Calculated properties

Ti2Al2Hf2C5 (R-3m) | r²SCAN | D(E) averaged from about 0.4 eV below to about 0.4 eV above EF 0.253 states/eV per atom
RuAl2 (I4/mmm), Sb_Al defect, site fraction 1/32 | r²SCAN | ΔE_sub 2.40 eV
Ti2Pt2Se7Te (Pm), Ga substituting for Pt (next to 5 Se and 1 Te), 1 in 4 | PBEsol | D(E) averaged from about 0.4 eV below to about 0.4 eV above EF 0.472 states/eV per atom
AlB2 (P6/mmm), Au_Al defect, site fraction 1/24 | HSE06 | D(E) averaged from about 0.4 eV below to about 0.4 eV above EF 0.117 states/eV per atom
Pb3SSeTe (P3m1), As substituting for Se (site 2 of 2), 1 in 6 | PET-OMat-S (machine-learned potential) | ΔE_sub 1.32 eV
Co (Fm-3m) | HSE06 | D(E) averaged from about 0.4 eV below to about 0.4 eV above EF 0.424 states/eV per atom | spin polarization near the Fermi level -60.65 % | maximum site-projected spin moment 1.968 Bohr magnetons [measured: Co (cubic close-packed (fcc), nanocrystalline, Fm-3m): ordered moment 1.8 μB (film, 21.6 nm, for Co, 300 K, SQUID magnetometry)]
Fe6SiGe (P4/mmm) | PBEsol | mean atomic volume 10.9 Å3/atom
FeCo3Ni3 (P63/m) | SevenNet-0 (machine-learned potential) | mean atomic volume 10.9 Å3/atom